Calculated properties

HSE06 predicts that a (110) slab of Ir<sub>5</sub>Mo in C2/m (10.4 Å film) has a computed energy band gap of 0.00 eV.

r2SCAN predicts that rubidium calcium hydride (RbCaH<sub>3</sub>) in Pm-3m has a lattice parameter a of 4.515 Å. Experimentally, it has a = 4.547 Å (diffraction).

PBEsol predicts that the neutral point defect Zn<sub>Mg</sub> (next to 3 Mg, 1 Sn and 12 Zn) in SnZn<sub>8</sub>Mg<sub>3</sub> in P3m1 (36-atom cell) has a near-Fermi-level density of states (DOS, window half-width ≈ 0.4 eV) of 0.290 states/eV per atom.

r2SCAN+D3(BJ) predicts that PtHf<sub>3</sub>S<sub>4</sub>Te<sub>4</sub> in P2/m has a mean atomic volume of 26.6 Å³ per atom.

PBEsol gives the (0001) surface of Au3Ag in P63/mmc (9.6 Å film) (remark: doubtful) a near-Fermi-level density of states (DOS, window half-width ≈ 0.2 eV) of 0.343 states/eV per atom.

PBEsol+DMFT gives Zr<sub>2</sub>Ti<sub>2</sub>Se<sub>7</sub>Te in Pm a largest long-lived d-shell local moment in the paramagnetic state of 0.085 μ_B, a max. d-shell μ<sub>inst</sub> of 1.490 μ_B and a quasiparticle mass renormalisation of 1.084.

MS2 predicts that Zn<sub>4</sub>Au<sub>8</sub>FeMn<sub>3</sub> in Pm-3m (remark: doubtful: it includes the strain energy of another functional's geometry) has an E<sub>f</sub> of -0.17 eV atom⁻¹.

HSE06 predicts that the point defect Cu<sub>Pd</sub> in AuPdTi<sub>6</sub> in Pm-3 (1 in 4) has a near-Fermi-level density of states (DOS, window half-width ≈ 0.4 eV) of 0.759 states/eV per atom.